Computed values

## fluorite-type CoSi2
GGA-PBEsol results
average volume per atom: 12.6 A^3/atom
observed: volume = 12.87 Å³/atom (diffraction)